DFT-PBEsol gives the (11-20) Cd<sub>5</sub>S<sub>2</sub>SeTe<sub>2</sub> surface [R3m] (4.3 Å film) a CBM depth below vacuum of 3.6 eV.
DFT-PBE predicts that Lu2Co3Ru3B4 [Cmmm] (remark: doubtful: it includes the strain energy of another functional's geometry) has a formation energy from the elements of -0.4 eV per atom.
DFT-PBEsol gives a neutral tin vacancy (V<sub>Sn</sub>) in ordered Sn<sub>0.375</sub>Ge<sub>0.625</sub> [P-43m] (32-atom cell) an average outward displacement of the defect's nearest neighbors of -0.561 Å and a displacement d<sub>max</sub> of the most displaced host atom of 0.582 Å.
PET-OMat-S (machine-learned potential) predicts that rock salt TbN has an average volume per atom of 15 Å^3/atom. Experiment gives TbN (Fm-3m) a volume of 15.01 Å³/atom (diffraction).
HSE06@PBE gives the (110) surface of zinc-blende CdSe [F-43m] (4.3 Å film) an ionization potential of 6.3 eV. Experiment gives CdSe (phase not stated) an ionisation energy of 6.62 eV (single crystal, (110) face, 1x1 surface).
MACE-MPA-0 (machine-learned potential) gives a silicon substitutional on indium (Si<sub>In</sub>) in Sc<sub>5</sub>InN<sub>6</sub> (scandium indium nitride) [P-3m1] (1 in 4) a substitution energy E<sub>sub</sub> of -1.1 eV.
DFT (LDA) gives a neutral gallium vacancy (V<sub>Ga</sub>) (next to 1 As and 3 Sb) in Ga<sub>2</sub>AlAsSb<sub>2</sub> [Cm] (36-atom cell) a calculated energy gap between occupied and unoccupied states of 0.000 eV.
r2SCAN+rVV10 predicts that a neutral phosphorus vacancy (V<sub>P</sub>) in a sheet of Cu<sub>2</sub>WP<sub>2</sub>Cl<sub>2</sub> (28-atom cell) (remark: doubtful) has an ionization potential of 4.4 eV.
PBE+D4+SOC gives Bi<sub>3</sub>SbTe<sub>6</sub> [Cm] (remark: doubtful: it includes the strain energy of another functional's geometry) a formation energy from the elements of -0.2 eV per atom.
PET-OMat-S+D3(BJ) (machine-learned potential) gives LuNiP (lutetium nickel phosphide) [F-43m] a formation energy from the elements of -1.0 eV per atom.
DFT-PBE predicts that a neutral copper vacancy (V<sub>Cu</sub>) (site 1 of 2) in kesterite Cu<sub>2</sub>ZnSnSe<sub>4</sub> (32-atom cell, from the pure elements) has a formation energy of 0.5 eV.
EAM (force field) predicts that Ta2MoCo9 [R-3m] has an average volume per atom of 12 Å^3/atom.